Calculated properties

Formula & Symmetry & Case & observed & Functional & Result \\
\hline
NbGe2 & I4/mmm & on the lattice of VGe2 & - & mBEEF & density of states within about 0.2 eV of the Fermi level 0.277 states/eV per atom; mean Fermi velocity 7.419 10⁵ m/s \\
IrAuCu2 & R3m & on the lattice of NiAuCu2 & - & HISS & density of states within about 0.2 eV of the Fermi level 0.434 states/eV per atom; mean Fermi velocity 6.381 10⁵ m/s \\
HfCoGe$_2$ & P4/nmm, tetragonal & +3% biaxial strain in the (110) plane & - & vdW-DF2 & density of states within about 0.2 eV of the Fermi level 0.531 states/eV per atom \\
Sc$_2$PBi & P6$_3$/mmc, hexagonal & at 1.5 GPa & - & DFT-HSE06 & density of states within about 0.2 eV of the Fermi level 0.285 states/eV per atom \\
TaRuRhNi & Pmmm, orthorhombic & - & - & DFT-PBEsol & density of states within about 0.2 eV of the Fermi level 0.858 states/eV per atom; mean Fermi velocity 3.446 10⁵ m/s; shear modulus (Hill average) 139.4 GPa; Young's modulus (Hill average) 358.6 GPa; Drude plasma energy (mean over directions) 5.121 eV; resistivity times mean free path, ρλ (mean over directions) 8.412 10⁻¹⁶ Ω m² \\
Ca2FeO2F2 & I4/mmm & - & - & r²SCAN+rVV10 & density of states within about 0.2 eV of the Fermi level 0.175 states/eV per atom; spin polarisation near the Fermi level -68.55 %; largest spin moment on one atom 3.183 μB \\
La2CuSi & Pmmm & on the lattice of La2AgSi & - & r²SCAN+SOC & density of states within about 0.2 eV of the Fermi level 0.695 states/eV per atom; mean Fermi velocity 3.479 10⁵ m/s \\
Hf$_2$S$_2$SeTe & P3m1, trigonal & - & - & DFT-HSE06 & density of states within about 0.2 eV of the Fermi level 0.153 states/eV per atom \\
CoNiCuAl2 & P3m1 & +4.5% shear strain between [0001] and [1-100] & - & DFT-HSE06 & density of states within about 0.2 eV of the Fermi level 0.372 states/eV per atom; energy relative to the unstrained cell 4.039 meV/atom; shear stress 2.197 GPa \\
LaHfPt2Ge2 & P-3m1 & - & - & rev-vdW-DF2 & density of states within about 0.2 eV of the Fermi level 0.481 states/eV per atom \\
ScSe (scandium monoselenide) & P6$_3$/mmc, hexagonal & - & - & DFT-PBEsol & density of states within about 0.2 eV of the Fermi level 0.444 states/eV per atom \\
NiAl (nickel monoaluminide) & C2/m, monoclinic & - & NiAl (Pm-3m): shear modulus = 71.5 GPa (polycrystal, 295 K); NiAl (Pm-3m): Young's modulus = 190 GPa, Poisson's ratio = 0.318 (ultrasonic pulse-echo) & DFT-r2SCAN & density of states within about 0.2 eV of the Fermi level 0.361 states/eV per atom; mean Fermi velocity 5.008 10⁵ m/s; shear modulus (Hill average) 82.42 GPa; Young's modulus (Hill average) 212.6 GPa; energy relative to the CsCl type structure 92.10 meV/atom; Poisson's ratio (Hill average) 0.290 \\
Nb5Ru3 & P4/mmm & - & - & HSEsol & density of states within about 0.2 eV of the Fermi level 0.739 states/eV per atom \\
Mn$_3$Pb & P6$_3$/mmc, hexagonal & - & - & DFT (LDA) & density of states within about 0.2 eV of the Fermi level 1.211 states/eV per atom; spin polarisation near the Fermi level 15.38 %; largest spin moment on one atom 1.795 μB \\
AgSn & Cmcm, orthorhombic & - & - & OFR2 & density of states within about 0.2 eV of the Fermi level 0.381 states/eV per atom; mean Fermi velocity 9.858 10⁵ m/s \\
D022 TaNi$_3$ & - & -3.6% biaxial strain in the (001) plane, other dimensions held & - & DFT-PBEsol & density of states within about 0.2 eV of the Fermi level 0.343 states/eV per atom; mean Fermi velocity 4.667 10⁵ m/s; energy relative to the unstrained cell 59.87 meV/atom; mean in-plane stress, positive in tension -24.48 GPa \\